Calculated properties

FeMnSb [P-62m, No. 189] was studied in LDA, where its density of states within about 0.2 eV of the Fermi level equals 0.566 states/eV per atom, its spin polarisation near the Fermi level equals -19.50 % and its largest spin moment on one atom equals 3.275 μB.
Within PBE, FeNaAsO4 [Pnma, No. 62] (remark: not the ground state) is found to have a formation energy of -1.33 eV per atom.
Within GFN1-xTB (tight binding), GeSi7 [P-43m, No. 215] ((001) biaxial strain, ε = -1.2%) (remark: without LO-TO splitting) is found to have a highest zone-center phonon frequency of 451 cm⁻¹.
TiSiAs2O [Cm] was studied in SevenNet-0 (machine-learned potential) (remark: doubtful: it relaxed to a cell whose proportions differ from the given one's by over 8%), where its volume equals 18.0 Å³ per atom.
CaSrHf2O6 [P4/mmm] was studied in PBEsol, where its calculated band gap equals 3.66 eV.
Within LDA (VWN), Sb8Se3Te [P3m1, No. 156] (remark: doubtful) is found to have a density of states within about 0.4 eV of the Fermi level of 0.453 states/eV per atom.
Within optB88-vdW, NiPtSi2 [Pmn2_1, No. 31] (under uniaxial strain of +3% in the [010] direction, other dimensions fixed) is found to have a density of states within about 0.2 eV of the Fermi level of 0.283 states/eV per atom.
Cu7InO4 [P2/m, No. 10] was studied in MACE-MPA-0 (machine-learned potential), where its formation energy equals -0.50 eV per atom.
Zr2Hf3N5 [R-3m, No. 166] ((0001) biaxial strain, ε = -1.5%) was studied in vdW-DF-C09, where its volume equals 11.5 Å³ per atom.
lithium manganese phosphate [Fdd2, No. 43] was studied in PBE (remark: not the ground state), where its largest spin moment on one atom equals 4.500 μB and its energy relative to the Pnma structure equals 41.28 meV/atom. In the lab, LiMnPO4 (olivine, Pnma) shows an ordered moment of 5.2 μB (for Mn, neutron diffraction).
Within PBE, Al8Co4Ti [I4/mmm, No. 139] is found to have a formation energy of -0.45 eV per atom.
MoTiS4 [P-6m2, No. 187] (under uniaxial strain of -1.5% in the [1-100] direction, other dimensions fixed) was studied in rSCAN (remark: doubtful), where its density of states within about 0.2 eV of the Fermi level equals 0.128 states/eV per atom.
GaCuK2F6 [Fm-3m, No. 225] (3 GPa) was studied in PBE+D3(BJ), where its volume equals 13.7 Å³ per atom.
Ge2BiSbTe5 [Cm, No. 8] ((001) biaxial strain, ε = -1.5%) was studied in r2SCAN, where its lattice constant a equals 13.47 Å, its lattice constant b equals 6.037 Å, its lattice constant c equals 9.585 Å, its density equals 6.410 g/cm³, its mean distance to the nearest neighbour equals 2.807 Å and its shortest distance from Ge to its first shell of neighbours equals 2.728 Å.
Ba2SrSn3O9 [Pmmm] (on the lattice of Ba2SrTi3O9) was studied in PBE, where its mean distance to the nearest neighbour equals 2.159 Å and its mean distance from the Sn site to its 5 nearest neighbours equals 1.999 Å.
Within PET-OMAD-S+D3(BJ) (machine-learned potential), α-zinc phosphide ((100) biaxial strain, ε = -2%) is found to have an energy relative to the unstrained cell of 6.646 meV/atom and a mean in-plane stress, positive in tension of -3.130 GPa.
Ga2Pd2Ce [P4/nmm, No. 129] ((110) biaxial strain, ε = +0.75%) was studied in PBEsol, where its lattice constant a equals 4.182 Å, its lattice constant c equals 10.53 Å, its density equals 8.879 g/cm³, its mean distance to the nearest neighbour equals 2.620 Å, its shortest distance from Pd to its first shell of neighbours equals 2.461 Å and its longest distance from Pd to its first shell of neighbours equals 2.531 Å. Measurements on unstrained Ga2Pd2Ce (P4/nmm) find a = 4.425, c = 9.845 Å (polycrystal, 295 K, powder XRD).
SrAg2Si2 [I4/mmm] (at 4 GPa) was studied in WC, where its density of states within about 0.2 eV of the Fermi level equals 0.283 states/eV per atom.
Within PBEsol, HfGeN2 [P4/mmm, No. 123] is found to have a volume of 11.5 Å³ per atom.
Within HSE06, Pb4SSe3 [Imma, No. 74] is found to have a calculated band gap of 0.68 eV.
Within PET-OMat-S (machine-learned potential), GaInNSb [Pm, No. 6] is found to have a bulk modulus of 31 GPa.
3C-silicon carbide [F-43m, No. 216] (+1% axial strain in the [110] direction) was studied in PBEsol, where its volume equals 10.4 Å³ per atom. Measurements on unstrained SiC (F-43m) find a volume of 10.35 Å³/atom (diffraction).
Ga16Fe7Hf6 [I4/mmm, No. 139] was studied in PBE, where its largest spin moment on one atom equals 1.650 μB.
Within rSCAN, lanthanum scandate [P3m1, No. 156] is found to have a hole mass (harmonic mean over directions) of 1.910 m_e.
Within PBEsol, lithium metatitanate [Immm, No. 71] (remark: without LO-TO splitting) is found to have a highest zone-center phonon frequency of 616 cm⁻¹.
CdZnS2 [R3m] (on the lattice of CdZnSe2) was studied in PBEsol, where its lowest optical phonon at the zone centre (negative if imaginary) equals 61.60 cm⁻¹.
Within PET-MAD-S 1.6 (machine-learned potential), an ultrathin sheet of WSSe (+0.8% equibiaxial in-plane strain) is found to have a lowest optical phonon at the zone centre (negative if imaginary) of 187.4 cm⁻¹.
VTaN2 [P-6m2, No. 187] ((0001) biaxial strain, ε = +2%) was studied in r2SCAN, where its lowest optical phonon at the zone centre (negative if imaginary) equals 211.1 cm⁻¹.
PtPdCoMn [Pmm2, No. 25] (constrained to the MnCoPdNi lattice) was studied in PBE, where its net magnetic moment equals 1.51 μB per atom.
MoWO4 [P-6m2, No. 187] was studied in PBEsol, where its hole mass (harmonic mean over directions) equals 0.530 m_e.
Within PBE, Fe2AsI [P-6m2] is found to have a calculated band gap of 0.00 eV.
Pd2CaAs2 [I4/mmm, No. 139] ((001) biaxial strain, ε = -3%) was studied in PET-OMat-S (machine-learned potential), where its lowest optical phonon at the zone centre (negative if imaginary) equals 62.11 cm⁻¹.